{"compound": "Ta2Ag9Ni", "space_group": "P4/mmm", "method": "r²SCAN", "remark": "doubtful; without LO-TO splitting", "highest Γ-point phonon frequency [cm-1]": 175}
{"compound": "monoclinic BaNb3O8", "space_group": "C2/m", "method": "PET-OMat-S (machine-learned potential)", "remark": "without LO-TO splitting", "highest Γ-point phonon frequency [cm-1]": 856}
{"compound": "tetragonal TlTe", "space_group": "I4/mcm", "system": "in the unit cell of TlSe", "method": "MACE-MPA-0 (machine-learned potential)", "remark": "without LO-TO splitting", "highest Γ-point phonon frequency [cm-1]": 146}
{"compound": "rhombohedral Re3TiS4Te4", "space_group": "R3m", "method": "MACE-MPA-0 (machine-learned potential)", "remark": "without LO-TO splitting", "highest Γ-point phonon frequency [cm-1]": 394}
{"compound": "monoclinic Ba3Sr3Pb2SiGe3", "space_group": "C2", "method": "GGA-PBEsol", "remark": "without LO-TO splitting", "highest Γ-point phonon frequency [cm-1]": 250}
{"compound": "MgZrCd", "space_group": "P4/nmm", "method": "HSE", "remark": "without LO-TO splitting", "highest Γ-point phonon frequency [cm-1]": 225}
{"compound": "tetragonal Hf4NiGa", "space_group": "P4/mcc", "method": "GGA-PBEsol", "remark": "without LO-TO splitting", "highest Γ-point phonon frequency [cm-1]": 248}
{"compound": "tetragonal Ni8Zn", "space_group": "I4/mmm", "method": "MACE-MPA-0 (machine-learned potential)", "remark": "without LO-TO splitting", "highest Γ-point phonon frequency [cm-1]": 245}
{"compound": "RhPt5Ni4", "space_group": "P4/mmm", "method": "MACE-MPA-0 (machine-learned potential)", "remark": "without LO-TO splitting", "highest Γ-point phonon frequency [cm-1]": 227}
{"compound": "tetragonal MgPt8", "space_group": "I4/mmm", "method": "GFN1-xTB (tight binding)", "remark": "without LO-TO splitting", "highest Γ-point phonon frequency [cm-1]": 184}
{"compound": "monoclinic Cu2MgSiSSe3", "space_group": "Cm", "method": "GGA-PBEsol", "remark": "without LO-TO splitting", "highest Γ-point phonon frequency [cm-1]": 458}
{"compound": "monoclinic Ta3NbO5", "space_group": "Cm", "method": "MACE-MPA-0 (machine-learned potential)", "remark": "doubtful: it relaxed to a cell whose proportions differ from the given one's by over 8%; without LO-TO splitting", "highest Γ-point phonon frequency [cm-1]": 562}
{"compound": "WAgCoCu", "space_group": "F-43m", "method": "GGA-PBEsol", "remark": "without LO-TO splitting", "highest Γ-point phonon frequency [cm-1]": 208}
{"compound": "tetragonal Cs2Ca2PAs", "space_group": "P4mm", "method": "MACE-MPA-0 (machine-learned potential)", "remark": "without LO-TO splitting", "highest Γ-point phonon frequency [cm-1]": 220}
{"compound": "hexagonal SrPtZn4", "space_group": "P-6m2", "method": "SevenNet-l3i5 (machine-learned potential)", "remark": "without LO-TO splitting", "highest Γ-point phonon frequency [cm-1]": 195}
{"compound": "cubic TiCo4Pt", "space_group": "F-43m", "method": "SevenNet-l3i5 (machine-learned potential)", "remark": "without LO-TO splitting", "highest Γ-point phonon frequency [cm-1]": 362}
{"compound": "hexagonal AuNiSn", "space_group": "P-62m", "method": "MACE-MPA-0 (machine-learned potential)", "remark": "without LO-TO splitting", "highest Γ-point phonon frequency [cm-1]": 175}
{"compound": "tetragonal Cu4Si", "space_group": "I4/m", "method": "HSE12", "remark": "without LO-TO splitting", "highest Γ-point phonon frequency [cm-1]": 262}
{"compound": "AmOBr", "system": "sheet, biaxial strain ε_∥ = +2.25%", "method": "r²SCAN", "remark": "doubtful; without LO-TO splitting", "highest Γ-point phonon frequency [cm-1]": 441}
{"compound": "trigonal Cd6OTe5", "space_group": "P3m1", "method": "MACE-MPA-0 (machine-learned potential)", "remark": "without LO-TO splitting", "highest Γ-point phonon frequency [cm-1]": 454}
{"compound": "tetragonal Pd4Cu5", "space_group": "I4/mmm", "method": "EAM (force field)", "remark": "without LO-TO splitting", "highest Γ-point phonon frequency [cm-1]": 210}
{"compound": "orthorhombic PtAgNi2Al4", "space_group": "Amm2", "method": "MACE-MPA-0 (machine-learned potential)", "remark": "without LO-TO splitting", "highest Γ-point phonon frequency [cm-1]": 362}
{"compound": "monoclinic In2MnZr2S6", "space_group": "C2/m", "method": "MACE-MPA-0 (machine-learned potential)", "remark": "without LO-TO splitting", "highest Γ-point phonon frequency [cm-1]": 298}
{"compound": "monoclinic C10H16N2O3Se4", "space_group": "C2/c", "method": "rVV10", "remark": "without LO-TO splitting", "highest Γ-point phonon frequency [cm-1]": 3134}
{"compound": "rhombohedral RaSnCl6", "space_group": "R-3", "method": "GGA-PBEsol", "remark": "without LO-TO splitting", "highest Γ-point phonon frequency [cm-1]": 300}
{"compound": "orthorhombic Hf2Mn2N", "space_group": "Cmmm", "method": "PET-OMat-S (machine-learned potential)", "remark": "without LO-TO splitting", "highest Γ-point phonon frequency [cm-1]": 658}
{"compound": "trigonal SrPb2Te3", "space_group": "P-3m1", "method": "rVV10+SOC", "remark": "without LO-TO splitting", "highest Γ-point phonon frequency [cm-1]": 130}
{"compound": "NiPdSn2", "space_group": "P21/m", "method": "PET-OMat-S (machine-learned potential)", "remark": "without LO-TO splitting", "highest Γ-point phonon frequency [cm-1]": 194}
{"compound": "tetragonal Y2Co3RuGe4", "space_group": "P-4m2", "method": "PET-OMat-S (machine-learned potential)", "remark": "without LO-TO splitting", "highest Γ-point phonon frequency [cm-1]": 311}
{"compound": "trigonal BScN2", "space_group": "P-3m1", "method": "rev-vdW-DF2", "remark": "without LO-TO splitting", "highest Γ-point phonon frequency [cm-1]": 1460}
{"compound": "monoclinic Pt7Al3", "space_group": "C2/m", "method": "EAM (force field)", "remark": "without LO-TO splitting", "highest Γ-point phonon frequency [cm-1]": 292}
{"compound": "tetragonal CClN", "space_group": "I4mm", "system": "pressure: 4 GPa", "method": "PET-OMAD-S+D3(BJ) (machine-learned potential)", "remark": "without LO-TO splitting", "highest Γ-point phonon frequency [cm-1]": 2232, "measured": "CClN (Pmmn) at ambient pressure: highest zone-centre phonon = 2210 cm⁻¹ (polycrystal, 78 K, Raman)"}